First-principles data

Crystal & Space group & Case & Method & Remark & Result & lab value \\
\hline
CuAlTiSe4 & I-4 & - & SevenNet-l3i5+D3(BJ) (machine-learned potential) & - & volume 23 Å³/atom & - \\
C12H8Br2CuN4 & P-1 & - & rVV10 & - & largest spin moment on one atom 0.497 μB & - \\
lithium thioantimonate & #139 & at 3 gigapascals & DFT (LDA) & doubtful: the average over energy may be far from the value at the Fermi level itself, and can even change the other way & density of states within about 0.2 eV of the Fermi level 0.522 states/eV per atom & - \\
ordered IrGa$_{0.2}$Al$_{0.8}$ & #123 & shear strain of +1.5% between the [110] and [001] directions & DFT-PBEsol & - & density of states within about 0.2 eV of the Fermi level 0.303 states/eV per atom; energy relative to the unstrained cell 1.172 meV/atom; shear stress 1.868 GPa & - \\
hafnium titanium telluride (Hf$_{2}$TiTe$_{6}$) & #12 & under biaxial strain of -1% in the (100) plane & r²SCAN+D3(BJ) & - & lattice constant a 17.97 Å; lattice constant b 3.859 Å; lattice constant c 8.195 Å; density 7.180 g/cm³; mean distance to the nearest neighbour 2.821 Å; shortest distance from Ti to its first shell of neighbours 2.790 Å & - \\
SnSi4C & Imm2 & -2.4% biaxial strain in the (001) plane & DFT-PBEsol & - & density of states within about 0.2 eV of the Fermi level 0.247 states/eV per atom; energy relative to the unstrained cell 10.89 meV/atom; mean in-plane stress, positive in tension -4.111 GPa & - \\
C16H6Cl2N4 & P21/c & - & DSH & - & computed band gap 3.3 eV & - \\
scandium digermanide & #63 & shear strain of +1.12% between the [100] and [001] directions & DFT-HSE06 & - & computed band gap 0.0 eV & unstrained ScGe2 (Cmcm): band gap = 0 eV (a metal, no gap) \\
AuZrPO$_{5}$ & #15 & lattice fixed to that of AgZrPO$_{5}$ & DD-RSH-CAM & - & computed band gap 4.7 eV & - \\
intermetallic Ba$_{2}$Ag$_{4}$InSn$_{3}$ & #115 & - & DFT-r2SCAN & - & elastic constant C33 80.75 GPa; elastic constant C44 19.30 GPa; Poisson's ratio (Hill average) 0.329; longitudinal speed of sound in a polycrystal 3.329 km/s; transverse speed of sound in a polycrystal 1.682 km/s; elastic Debye temperature 187.6 K & - \\
CrPt5 & Cmmm & - & MACE-MPA-0 (machine-learned potential) & - & energy of formation -0.2 eV/atom & - \\
ZrHfSiGe & #47 & - & MACE-MPA-0 (machine-learned potential) & without LO-TO splitting & top optical phonon 300 cm-1 & - \\
strontium sodium sulfide (SrNa$_{2}$S$_{2}$) & #164 & - & DFT-r2SCAN & - & volume 25 Å³/atom & - \\
magnesium gallium hafnium nitride (MgGa$_{2}$HfN$_{4}$) & #10 & - & PET-MAD-S 1.6 (machine-learned potential) & without LO-TO splitting & top optical phonon 710 cm-1 & - \\
ordered Si$_{0.375}$Ge$_{0.625}$O$_{2}$ & #1 & - & PBEsol+D3 & - & mean electron mass 0.44 m_e & - \\
RuCoAl2 & P4/mmm & on the lattice of FeCoAl2 & DFT-PBEsol & - & mean distance to the nearest neighbour 2.453 Å; mean distance from the Ru site to its 8 nearest neighbours 2.453 Å & - \\
Cs$_{4}$KCuO$_{2}$S & #123 & - & DFT-HSE06 & - & volume 34 Å³/atom & - \\
CaLaSn4 & F-43m & - & PBEsol+D3(BJ) & doubtful: it includes the strain energy of another functional's geometry & energy of formation -0.5 eV/atom & - \\
titanium iridium rhodium arsenide (Ti$_{4}$IrRh$_{3}$As$_{4}$) & #215 & lattice fixed to that of Hf$_{4}$IrRh$_{3}$As$_{4}$ & DFT-HSE06 & - & computed band gap 1.5 eV & - \\
ordered Ta$_{1.5}$Nb$_{0.5}$O$_{3}$ & #2 & +2.4% [100] uniaxial strain, lateral dimensions fixed & DFT-r2SCAN & - & mean distance to the nearest neighbour 2.031 Å; shortest distance from Nb to its first shell of neighbours 2.117 Å; longest distance from Nb to its first shell of neighbours 2.311 Å & - \\
intermetallic FeIr$_{2}$Al$_{4}$ & #131 & - & DFT-HSE06 & doubtful: it includes the strain energy of another functional's geometry & energy of formation -0.6 eV/atom & - \\
BaVO$_{2}$H & #123 & - & DFT-PBEsol & - & net moment 0.0 μB/atom & - \\
intermetallic Ta$_{3}$Pd & #65 & at 12 gigapascals & MN12-L & - & density of states within about 0.2 eV of the Fermi level 0.854 states/eV per atom; mean Fermi velocity 4.426 10⁵ m/s & - \\
vanadium nitride (V$_{4}$N) & #221 & - & r²SCAN+rVV10 & - & energy of formation -0.6 eV/atom & - \\
ordered Mg$_{0.5}$Zn$_{1.5}$La & #123 & shear strain of +1.5% between the [110] and [001] directions & DFT-r2SCAN & - & density of states within about 0.2 eV of the Fermi level 0.769 states/eV per atom; energy relative to the unstrained cell 0.484 meV/atom; shear stress 0.440 GPa & - \\
In$_{2}$Ga$_{2}$GeO$_{8}$ & #12 & - & DFT-PBEsol & - & mean electron mass 0.23 m_e & - \\
intermetallic Nb$_{3}$Ni$_{4}$ & #139 & +1.5% biaxial strain in (110), no Poisson relaxation & DFT-r2SCAN & - & mean distance to the nearest neighbour 2.589 Å; shortest distance from Nb to its first shell of neighbours 2.586 Å; longest distance from Nb to its first shell of neighbours 3.198 Å & - \\
C7H8N4Te & P21 & - & BEEF-vdW & - & computed smallest direct gap 1.636 eV & - \\
orthorhombic AgCNS & - & - & MACE-MPA-0 (machine-learned potential) & - & energy of formation 0.2 eV/atom & AgCNS (thiocyanate, C2/c): formation enthalpy = 21 kcal/mol (298 K) \\
intermetallic Y$_{3}$Co$_{3}$Sn & #63 & - & DFT-HSE06 & - & density of states within about 0.4 eV of the Fermi level 0.492 states/eV per atom; spin polarisation near the Fermi level -18.13 %; largest spin moment on one atom 1.853 μB & - \\
intermetallic Ca$_{2}$Rh$_{3}$Zn & #166 & - & SCAN & - & density of states within about 0.2 eV of the Fermi level 0.845 states/eV per atom & - \\
Mg2Hg2S3Se & R3m & - & DFT-r2SCAN & - & density 5.145 g/cm³; mean distance to the nearest neighbour 2.501 Å; lattice constant a 4.155 Å; lattice constant c 40.46 Å; mean distance from the Hg site to its 4 nearest neighbours 2.575 Å & - \\